DFT results

compound	space group	system	method	remark	result	experiment
In2Al2BP5	Cm	-	hybrid DFT (HSE06)	-	unit-cell parameter a 12.62 Å; lattice parameter b 3.814 Å; cell length c 9.508 Å; density ρ 3.694 g/cm³; average nearest-neighbor distance 2.251 Å; angle between the a and c axes of the conventional cell 118.0 deg	-
Au2CdSiS4	Pmn21	-	DFT (r2SCAN)	-	conduction-band effective mass 0.59 mₑ	-
Ca4SSe3	R-3m	-	PET-MAD-S 1.6 (machine-learned potential)	-	Voigt–Reuss–Hill shear modulus 35.99 GPa; Young's modulus (Voigt–Reuss–Hill average) 88.02 GPa; elastic modulus C11 98.06 GPa; elastic modulus C12 26.63 GPa; elastic modulus C13 33.94 GPa; elastic modulus C33 91.10 GPa	-
ScAlSi2	P-3m1	-	DFT (PBEsol)	-	E_f -0.39 eV atom⁻¹	-
Hf5Ga3	P63/mcm	-	DFT (r2SCAN)	-	E_f -0.52 eV atom⁻¹	formation enthalpy -363.2 kJ/mol (298 K, direct synthesis calorimetry)
W4Mo3	R-3m	+2.4% (0001) biaxial strain	DFT (r2SCAN)	-	atomic volume 16.2 Å³ per atom	-
RuCo3Al4	P4/mmm	-	MS-B86bl	-	E_f -0.65 eV atom⁻¹	-
CrPt5	P4/mmm	+0.5% (001) biaxial strain	DFT (PBEsol)	-	strain energy Es 0.885 meV per atom; average in-plane stress (σxx + σyy)/2 (tensile > 0) 1.936 GPa	-
Rb2K2ZnP2	R-3m	uniaxial [1-100] strain of +2.4%	DFT (PBEsol)	-	theoretical electronic band gap 0.84 eV	-
tetragonal PbTiO3	P4mm	-	TASK	doubtful: the result may have an error that comes from the set-up or the analysis	conduction-band effective mass 1.13 mₑ	-
Pt8Zr	I4/mmm	-	GFN1-xTB (tight binding)	-	atomic volume 18.0 Å³ per atom	-
CuAlSiTe4	I-4	-1% (001) biaxial strain	DFT (r2SCAN)	-	strain energy Es 0.809 meV per atom; average in-plane stress (σxx + σyy)/2 (tensile > 0) -0.409 GPa	-